Crystal & Symmetry & Functional & E$_{f}$ [eV per atom] & experimental value \\
\hline
YReN$_{2}$ & Pnma & revTPSS & -0.89 & - \\
Ti$_{2}$Nb$_{3}$S$_{2}$ & I4/mmm & r²SCAN & -0.88 & - \\
HoOCl & P4/nmm & r2SCAN+rVV10 & -3.56 & formation enthalpy = -996.3 kJ/mol, or -3.442 eV/atom (powder, average of published experimental values) \\
Ti29N31 & P-1 & r²SCAN & -1.91 & - \\
Ti$_{2}$W$_{2}$AlC$_{3}$ & P6$_{3}$/mmc & r²SCAN & -0.57 & - \\
ordered CuI$_{0.5}$Br$_{1.5}$ & Imm2 & r²SCAN & -0.29 & - \\
Ca$_{4}$PtGe$_{3}$ & Imm2 & r²SCAN & -0.82 & - \\
ReTc3O & P-3m1 & r²SCAN & -0.48 & - \\
RuSi$_{2}$ & Cmce & r²SCAN & -0.56 & RuSi2 (phase not stated): formation enthalpy = -16 kcal/mol (298 K) \\
LaAsS & P2$_{1}$/m & r2SCAN+rVV10 & -1.93 & - \\
CsNi$_{12}$CuZn$_{9}$As$_{2}$ & P4/mmm & GGA-PBEsol & -0.27 & - \\
Mn2B & Cmcm & r²SCAN & -0.28 & Mn2B (tetragonal, I4/mcm): formation enthalpy = -91.6 kJ/mol (298 K) \\
Mg$_{4}$PoSe$_{3}$ & P-3m1 & r²SCAN & -1.22 & - \\
Sr$_{11}$CaGdBi$_{11}$Cu$_{12}$S$_{36}$ & Pm & r²SCAN & -1.13 & - \\
SrRuSn2 & Cmcm & r²SCAN & -0.41 & - \\
AuHf$_{30}$SbC$_{15}$Br$_{29}$ & Cm & r²SCAN & -1.29 & - \\
Lu5ScAl6O18 & Pmc21 & r²SCAN & -3.60 & - \\
NaTeOF$_{5}$ & P1 & r²SCAN & -2.19 & - \\
YRhGeO$_{5}$ & Pbam & r²SCAN & -2.21 & - \\
Li$_{13}$Zn$_{11}$N$_{12}$ & P1 & r²SCAN & -0.37 & - \\
CuGa$_{3}$O$_{5}$ & C2/m & r2SCAN+U+rVV10 & -1.91 & - \\
Mn$_{2}$Si & P4/nmm & r²SCAN & -0.12 & - \\
Ba$_{4}$ZrTi$_{3}$O$_{12}$ & I4mm & r²SCAN & -3.45 & - \\
AcCoO$_{3}$ & Imma & r2SCAN+U & -2.55 & - \\